Task: estimate the GGA-PBEsol result for silver gallium selenide (AgGaSe$_{2}$) in P$\bar{4}$m2.
Answer: average volume per atom 24.3 Å³/atom
As measured, AgGaSe2 (I-42d) has a volume of 24.42 Å³/atom (diffraction).

Q: What does PBE0 give for rhombohedral CsK2CeCl6 in R3?
A: The average volume per atom is 38.0 Å³/atom.

Task: estimate the BEEF-vdW result for ZnSiN2 in I-42d (-1.2% biaxial strain in the (001) plane).
Answer: average volume per atom 10.5 Å³/atom

Task: estimate the HSE result for TaNb2W3 in P4/mmm.
Answer: average volume per atom 16.7 Å³/atom

Q: What does LAK give for Ca2AuAg in P4/mmm?
A: The average volume per atom is 25.7 Å³/atom.

Q: What does LDA give for sodium gallium sulfide (NaGaS$_{2}$) in P$\bar{3}$m1?
A: The average volume per atom is 17.7 Å³/atom.

Q: What does HISS give for Ti$_{2}$PdPtZn$_{2}$In$_{2}$ in P$\bar{4}$m2?
A: The average volume per atom is 16.3 Å³/atom.

Task: estimate the HISS+SOC result for Zn2CuAs in Fm-3m.
Answer: average volume per atom 15.8 Å³/atom